DFT results

DFT (PBEsol) gives the (10-10) surface of Hf2ScN3 (space group P-3m1) (11.0 Å thick layer) a work function Φ of 4.18 eV.
rVV10 predicts that a neutral Bi vacancy (site 1 of 4) in Bi4Sb2Se3Te6 (space group P3m1) (45-atom simulation cell) (remark: doubtful: the moment doesn't fit the electron count, so bands are partly filled on this k-mesh) has a net magnetic moment of the simulation cell (spin only) of 1.306 μ_B and a highest spin magnetic moment among all atomic sites of 0.194 μ_B.
rVV10 predicts that a two-dimensional crystal of ordered HfSe0.5Te1.5 (space group Pm) (number of layers: 3) has an average DOS within approximately ±0.2 eV of the Fermi level of 0.191 states/eV per atom.
r2SCAN meta-GGA gives CrNaF6 (space group R-3) an average DOS within approximately ±0.4 eV of the Fermi level of 0.519 states/eV per atom, an electron spin polarization in an energy window around E_F of 100 % and a highest spin magnetic moment among all atomic sites of 1.121 μ_B.
MS1 gives the (100) surface of Sc2MoSi2 (space group P4/mbm) (6.7 Å film) an average DOS within approximately ±0.2 eV of the Fermi level of 0.917 states/eV per atom.
DFT-LDA gives CrSnO2 (space group P63/mmc) (remark: doubtful) an average DOS within approximately ±0.4 eV of the Fermi level of 0.228 states/eV per atom.
r2SCAN+SOC predicts that the (001) surface of PdIrSr4 (space group C2/c) (12.8 Å thick layer) has an average DOS within approximately ±0.2 eV of the Fermi level of 0.558 states/eV per atom.
PET-OMAD-S+D3(BJ) (machine-learned potential) predicts that Sn4TiSe10 (space group P-3m1) has a Voigt–Reuss–Hill shear modulus of 24.50 GPa, an E_VRH of 62.71 GPa, an elastic constant C11 of 110.6 GPa, an elastic constant C12 of 34.48 GPa, an elastic constant C13 of 28.48 GPa and an elastic constant C33 of 52.67 GPa.
PBEsol+DMFT predicts that VInMg2O6 (space group R3) has a largest local d moment surviving at long times in the paramagnet of 0.036 μ_B and a largest instantaneous d-shell magnetic moment of 1.443 μ_B.
WC predicts that Sc3As2S (space group C2/m) has an average DOS within approximately ±0.4 eV of the Fermi level of 0.331 states/eV per atom.
optB86b-vdW predicts that a sheet of YInI6 (space group C2) (3 layers) has an ionization energy of 6.52 eV.
HSE06 hybrid DFT predicts that a neutral Te vacancy (next to 6 Sb) in AgSbTe2 (space group P-3m1) (36-atom cell, from the pure elements) (remark: doubtful: it includes the strain energy of another functional's geometry) has a ΔE_f of -1.00 eV.
PET-OMat-S (machine-learned potential) gives Zn3Au2Ni (space group P4/mmm) (remark: without LO-TO splitting) a highest-frequency Γ mode without LO–TO splitting of 203 cm⁻¹.
MACE-MPA-0 (machine-learned potential) predicts that OsCrKO6 (space group P312) (remark: not the ground state) has a mean atomic volume of 15.7 A^3/atom.
DFT (PBEsol) gives MgRb2ClBr3 (space group Immm) a Voigt–Reuss–Hill shear modulus of 8.95 GPa, an E_VRH of 23.32 GPa, a ν (Hill average) of 0.303, a longitudinal wave velocity of the polycrystalline aggregate of 3.003 km s⁻¹ and a polycrystalline shear wave velocity of 1.596 km s⁻¹.
DFT-LDA gives the (110) surface of wolframite-type NbScO4 (3.7 Å thick layer) a theoretical bandgap energy of 3.28 eV. When bulk NbScO4 (monoclinic wolframite-type, P2/c) is measured, the band gap is 4.8 eV (powder, UV-vis diffuse reflectance).
HSE06 hybrid DFT predicts that TaCu2LiSeS3 (space group Cm) has an alloy formation enthalpy from the P-42m parent compounds LiCu2TaSe4 and LiCu2TaS4 of -2.004 meV per atom.
DFT (PBEsol) gives Au2PrSi2 (space group I4/mmm) a magnetic moment of 0.43 μB per atom.
vdW-DF2 predicts that AlMg2NaSe4 (space group I-42m) has a mean atomic volume of 28.0 A^3/atom.
r2SCAN meta-GGA gives the (100) surface of SnRu2Mg2 (space group P4/mbm) (13.2 Å thick layer) a surface energy σ of 1.56 J/m^2.
r2SCAN+rVV10 predicts that a neutral Hf vacancy (site 3 of 3) in VZr2Hf3N6 (space group P4mm) (48-atom simulation cell) (remark: not the ground state; doubtful) has a net magnetic moment of the simulation cell (spin only) of 8.732 μ_B.
MACE-MPA-0 (machine-learned potential) gives the (100) surface of NiCs2H4 (space group I4/mmm) (9.1 Å thick layer) a surface energy σ of 0.27 J/m^2.
HSE06 hybrid DFT predicts that sodalite-type Al6Cd4O12Te has a theoretical largest spacing between adjacent energy levels near the Fermi level of 3.869 eV and a theoretical energy of the lowest unoccupied state relative to the highest occupied state of 3.869 eV.
r2SCAN+rVV10 predicts that the (100) surface of Zn2Ag5Ba (space group Immm) (10.4 Å thick layer) (remark: doubtful: it includes the strain energy of another functional's geometry) has a surface energy σ of 0.85 J/m^2.
r2SCAN+rVV10 gives monoclinic As2Te3 a unit-cell edge length a of 14.64 Å, a lattice constant b of 4.021 Å and a unit-cell parameter c of 9.998 Å. In experiments on As2Te3 (C2/m), a = 14.4 Å (300 K, on the paper's own axes).
HSE06 hybrid DFT gives ordered Cs0.25Rb0.25K0.5NaSe (space group I4mm) a theoretical bandgap energy of 2.87 eV.
DFT (PBEsol) gives a neutral Si antisite on the Sn site (4-fold site) in ordered Sn1.5GeSi0.5N4 (space group Cm) (28-atom simulation cell) (remark: doubtful: the cell isn't fully relaxed) a theoretical largest spacing between adjacent energy levels near the Fermi level of 0.565 eV and a theoretical energy of the lowest unoccupied state relative to the highest occupied state of 0.565 eV.
PET-OMat-S (machine-learned potential) gives Ti3Hf4C2N5 (space group R3m) a formation energy per atom of -1.57 eV atom⁻¹.
r2SCAN meta-GGA predicts that Zn substituting for Al (site 1 of 2) in Ga4Al3Sb7 (space group P1) (1 in 6) (remark: doubtful) has a substitution energy of 0.54 eV.
r2SCAN meta-GGA predicts that Ti3Te2Se2 (space group Pm) has a unit-cell edge length a of 10.14 Å, a lattice constant b of 3.673 Å, a unit-cell parameter c of 10.25 Å and an interaxial angle β in the conventional cell of 119.0 deg.
rev-vdW-DF2 predicts that the (100) surface of RuWO4 (space group Cmmm) (13.5 Å thick layer) (remark: doubtful: it includes the strain energy of another functional's geometry) has a surface energy σ of 1.57 J/m^2.
rVV10 predicts that Nb2S9 (space group P-1) has a bulk elastic modulus of 24 GPa.